At the PBEsol level, Al4HfZrC5 (space group R3m) (-1% biaxial strain in the (0001) plane) shows an average volume per atom of 12 Å^3/atom.
According to LDA, a sheet of SbVN2Cl2 (-1.6% biaxial strain in its plane) (remark: doubtful) has a vacuum work function of 5.9 eV.
At the PBEsol level, Ba3ZrTi2O9 (space group P4/mmm) (+3% biaxial strain in the (100) plane, other dimensions held) shows a computed direct band gap of 1.868 eV.
According to rVV10, RbKAl2Br8 (space group Cmmm) has a lowest q = 0 optical phonon frequency ν_opt (minus sign if imaginary) of -44.77 cm^-1.
According to PBEsol, CdIn2Se4 (cadmium indium selenide) (space group P-42m) (-3.6% uniaxial strain along [100]) (remark: doubtful) has a mean clamped-ion dielectric constant of 8.170 and an isotropically averaged refractive index n(λ → ∞) of 2.858.
According to PBEsol, FeNiB (space group Ima2) has an average volume per atom of 9 Å^3/atom.
According to PBE, RbBiSe2 (space group R-3m) has a computed direct band gap of 1.451 eV.
At the PBE level, a sheet of MoSeTe shows a formation energy per atom of -0.4 eV/atom.
At the PBEsol level, RuCoNi2Ge4 (space group Pm) (+1.5% biaxial strain in the (001) plane) shows a density of states N(E) averaged over approximately E_F ± 0.4 eV of 0.449 states/eV per atom, an E(ε) − E(0) of 5.511 meV per atom and an avg. in-plane stress (+ = tension) of 4.225 GPa.
At the PBE level, GeSb2S4 (space group I-4m2) (at 1.5 GPa) shows an a of 5.458 Å, a lattice constant c of 10.79 Å, a crystallographic density D_x of 4.593 g/cm³, a mean distance to the closest neighbouring atom of 2.699 Å, a shortest S–X distance (X in the first shell) of 2.675 Å and a longest S bond length in the first coordination shell of 2.729 Å.
According to r²SCAN, BaLaAuSi3 (space group Amm2) has a density of states N(E) averaged over approximately E_F ± 0.4 eV of 0.414 states/eV per atom.
At the PET-OMat-S (machine-learned potential) level, TiTaNb5N7 (space group I4mm) shows a lowest q = 0 optical phonon frequency ν_opt (minus sign if imaginary) of 48.97 cm^-1.
According to MACE-MPA-0+D3(BJ) (machine-learned potential), Mg2ScGa3O8 (space group Cm) has a lowest q = 0 optical phonon frequency ν_opt (minus sign if imaginary) of 98.61 cm^-1.
At the PBEsol level, Ca2Co2O5 (space group Pbam) shows an average volume per atom of 11 Å^3/atom. Experiment gives Ca2Co2O5 (Pbcm) a volume of 12.01 Å³/atom (300 K, diffraction).
At the GFN1-xTB (tight binding) level, Pb4SnSe5 (space group I4/mmm) shows a Voigt–Reuss–Hill shear modulus of 46.35 GPa, an E_VRH of 120.1 GPa, a stiffness matrix element C11 of 162.8 GPa, a stiffness matrix element C12 of 130.3 GPa, a stiffness matrix element C13 of 1.50 GPa and a stiffness matrix element C33 of 288.0 GPa.
According to PBE+SOC, WAg (space group Pmma) has a density of states N(E) averaged over approximately E_F ± 0.2 eV of 0.718 states/eV per atom and an average Fermi velocity of 4.018 10⁵ m/s.